Simulation summary

At the mBEEF level, Mg4ZnSe5 in R3m shows a hole effective mass m_h* harmonically averaged over directions of 0.569 m₀.
According to SOGGA11, InLaCuGa2 in I-4m2 has a volume per atom of 21.7 Å^3/atom.
In experiments on Si (Fd-3m), the volume is 20.02 Å³/atom (diffraction). According to r2SCAN, Si in C2/m has a volume per atom of 20.9 Å^3/atom.
According to r2SCAN, Ca3BPO3 in P63/mmc has a formation energy from the elements of -2.60 eV per atom.
At the DD-RSH-CAM level, Li2BaSnO4 in I-42m shows a calculated bandgap energy of 6.16 eV.
At the MS-PBEl level, SiB in R3m shows a volume per atom of 10.5 Å^3/atom.
According to HISS, Mg4Mn4Si3Ge in I4mm (under uniaxial strain of +1.5% in the [110] direction, other dimensions fixed) (remark: not the ground state) has a DOS within ~0.4 eV of E_F of 0.235 states/eV per atom, a DOS spin polarization near E_F of -16.16 % and a maximum local spin moment of 4.363 Bohr magnetons.
According to RS-DDH+SOC, GaAl2Te3 in C2/m has a calculated bandgap energy of 1.98 eV.
Measurements on GeCu2O4 (I41/amd) find an ordered moment of 0.89 μB (for Cu, roughly, at 2 K, by neutron diffraction, on a powder). At the LDA level, GeCu2O4 in Fddd (biaxially strained by -1% in the (110) plane) shows a maximum local spin moment of 0.000 Bohr magnetons.
According to PBEsol, Y4PSb3 in Cmmm has a DOS within ~0.2 eV of E_F of 0.152 states/eV per atom.
At the r2SCAN+D4 level, Li4HF3 in Pm-3m ([110]–[001] shear strain: +2.25%) shows a strain energy of 0.794 meV per atom and a tangential stress of 1.427 GPa.
According to PET-OMAD-S (machine-learned potential), ZrZn2Ga in P4/mmm has a volume per atom of 16.1 Å^3/atom.